Simulation summary

Formula & Space group & Functional & Volume [Å³ per atom] & lab value \\
\hline
Li$_2$AuBi & No. 63 & PBE & 21.4 & Li2AuBi (F-43m): volume 18.38 Å³/atom (diffraction) \\
InGaTe5 & I-4 & r²SCAN+rVV10 & 33.0 & - \\
LiSrAs & P-62m & PBE & 24.2 & LiSrAs (Pnma): volume 23.13 Å³/atom (295 K, diffraction) \\
Cs$_2$BaSnTe$_4$ & No. 121 & r²SCAN & 44.5 & - \\
Co$_2$CrAsO$_6$ & No. 146 & r²SCAN+U & 9.9 & - \\
PbSbF$_9$ & No. 15 & r²SCAN & 16.0 & - \\
ZrTiAs & No. 139 & r²SCAN & 17.7 & - \\
Mn$_3$ReO$_6$ & No. 7 & r²SCAN & 10.7 & - \\
YbNi$_2$H$_6$ & No. 12 & r²SCAN & 7.6 & - \\
Ti$_7$Al & No. 187 & r²SCAN & 17.0 & - \\
SiH2Cl2 & Cmc21 & r²SCAN+D4 & 22.3 & - \\
Ho2LuScS6 & R3 & r²SCAN+rVV10 & 24.2 & - \\